First-principles data

| Compound | Space group | System | Method | Remark | Result | measured |
|---|---|---|---|---|---|---|
| BiSb₃Te₆ | R3m | - | PBE+D3(BJ) | - | cell parameter a 4.300 Å; cell length c 59.95 Å; density 6.953 g/cc; average nearest-neighbor distance 3.049 Å; minimum distance from Bi to its nearest neighbors 3.060 Å; maximum first-shell bond length around bismuth 3.230 Å | - |
| ordered TiSi₀.₅Ge₀.₅O₄ | Imm2 | - | r2SCAN | - | maximum first-shell bond length around germanium 1.942 Å | - |
| ordered HgS₀.₆₂₅Se₀.₃₇₅ | P3m1 | - | Stillinger-Weber (force field) | - | bulk elastic modulus 62 GPa | - |
| ordered W₀.₂₅Mo₀.₇₅ | P2/m | -1.5% biaxial strain in the (001) plane | BLYP | - | electronic DOS in a window of about ±0.2 eV centered on the Fermi energy 0.629 states/eV per atom | - |
| ordered InGa₀.₅Al₀.₅S₃ | P6̄m2 | - | LDA | doubtful: it includes the strain energy of another functional's geometry | formation energy per atom -0.73 eV atom⁻¹ | - |
| TiNbC2 | R-3m | - | SevenNet-l3i5 (machine-learned potential) | - | mean atomic volume 10.8 Å³ per atom | - |
| ordered Mg₀.₅Zn₀.₅O | P4̄m2 | +1% biaxial strain in the (001) plane | PBE+D4 | - | theoretical band gap 1.80 eV | Mg0.5Zn0.5O (alloy): band gap = 4.5 eV (film) |
| LiNbO3-type InFeO3 | R3c | +2% biaxial strain in the (11-20) plane | PBEsol | not the ground state | electronic DOS in a window of about ±0.2 eV centered on the Fermi energy 0.776 states/eV per atom; spin polarisation near the Fermi level -62.57 %; max. atomic spin moment m_s 2.851 Bohr magnetons | - |
| half-Heusler TiCoSb | F-43m | at 6 GPa | rev-vdW-DF2 | doubtful | harmonic mean of the directional hole effective masses 0.778 m_e | TiCoSb (half-Heusler C1b, F-43m) at ambient pressure: hole mass = 1.9 m_e (single crystal, heavy holes, ARPES) |
| Al₃NPSb | Cm | +1.5% uniaxial strain along [100] | PBEsol+D3 | - | electronic DOS in a window of about ±0.2 eV centered on the Fermi energy 0.166 states/eV per atom | - |
| beta-divanadium nitride | P3̄1m | - | PET-OMat-S (machine-learned potential) | - | mean atomic volume 10.6 Å³ per atom | - |
| GeInSbTe₄ | - | 2D form | PBE | doubtful: it includes the strain energy of another functional's geometry | formation energy per atom -0.13 eV atom⁻¹ | - |
| Fe2Pb | P63/mmc | - | LDA | - | electronic DOS in a window of about ±0.2 eV centered on the Fermi energy 1.108 states/eV per atom; spin polarisation near the Fermi level -61.17 %; max. atomic spin moment m_s 2.496 Bohr magnetons | - |
| double perovskite Ba₂ZnMoO₆ | - | at 12 GPa | PBE | - | theoretical band gap 2.18 eV | - |
| ordered InSe₀.₂₅S₀.₇₅ | Pm | +1.2% shear strain between [001] and [010] | HSE03 | doubtful: the k-points may have missed a band edge, or a crossing of bands | theoretical band gap 1.37 eV | - |
| ordered W₀.₅Mo₀.₅S₂ | P6̄m2 | -2% biaxial strain in the (0001) plane | PBE+D3(BJ) | - | cell parameter a 3.088 Å; cell length c 12.18 Å; density 6.735 g/cc; average nearest-neighbor distance 2.391 Å; minimum distance from W to its nearest neighbors 2.395 Å; maximum first-shell bond length around tungsten 2.395 Å | - |
| Ag₅CrO₄ | Pmn2₁ | - | PBE+U | - | mean atomic volume 15.6 Å³ per atom | - |
| GaB₅N₄As₂ | Amm2 | - | PBE+D3(BJ) | - | formation energy per atom -0.02 eV atom⁻¹ | - |
| Al₄TiC₄ | P3̄m1 | - | RPBE | - | electronic DOS in a window of about ±0.4 eV centered on the Fermi energy 0.148 states/eV per atom | - |
| L10 iron palladium | - | - | SCAN | doubtful: it includes the strain energy of another functional's geometry | energy per atom referenced to the CuPt-type structure -116.0 meV atom⁻¹ | - |
| ordered PbHgS₁.₇₅Se₀.₂₅ | Cm | - | LDA | - | theoretical band gap 0.87 eV | - |
| FeNiZnPb | P4mm | - | PBEsol | - | formation energy per atom 0.28 eV atom⁻¹ | - |
| Ga₂AlN₃ | P3m1 | at 6 GPa | PBE | - | (V − V_0)/V_0 -3.091 % | - |
| IrCoSi₂ | P2₁ | - | PBE | - | formation energy per atom -0.56 eV atom⁻¹ | - |
| rock-salt lead telluride | Fm3̄m | - | r2SCAN | - | shear modulus (VRH average) 26.80 GPa; Hill-averaged Young's modulus 66.71 GPa; stiffness matrix element C11 117.7 GPa; stiffness matrix element C12 6.41 GPa; stiffness matrix element C44 15.64 GPa | shear modulus = 22 GPa (cubic, polycrystal, 293 K, isotropic average from single-crystal data), Young's modulus = 54.1 GPa (300 K, from measured sound speeds, ultrasonic pulse-echo), C11 = 107.95 GPa (single crystal, 303.2 K), C12 = 7.64 GPa (altaite, 298 K), C44 = 13 GPa (rock salt, 300 K) |
| TaMoS₂Te₂ | P6̄m2 | - | r²SCAN+D3(BJ) | - | formation energy per atom -0.77 eV atom⁻¹ | - |
| MoReSe₄ | Cm | - | LDA | doubtful: it includes the strain energy of another functional's geometry | formation energy per atom -0.44 eV atom⁻¹ | - |
| ScInGa2O6 | R3 | - | PBEsol | doubtful | harmonic mean of the directional hole effective masses 1.894 m_e | - |
| ordered GaP₀.₇₅As₀.₂₅ | Amm2 | +1.5% uniaxial strain along [100] | GFN1-xTB (tight binding) | - | mean atomic volume 23.0 Å³ per atom | - |
| Ga3NO3 | R-3m | +1% uniaxial strain along [11-20] | CHGNet 0.3.0 (machine-learned potential) | - | strain-induced change in total energy 0.486 meV atom⁻¹; uniaxial normal stress (compression negative) 1.478 GPa | - |
| Cu₃S₂Se | P6̄m2 | - | r²SCAN+D3(BJ) | - | electronic DOS in a window of about ±0.4 eV centered on the Fermi energy 0.297 states/eV per atom | - |
| sudovikovite (platinum diselenide) | - | - | LDA (VWN) | - | electronic DOS in a window of about ±0.2 eV centered on the Fermi energy 0.222 states/eV per atom; ⟨v_F⟩ 3.594 10⁵ m/s | - |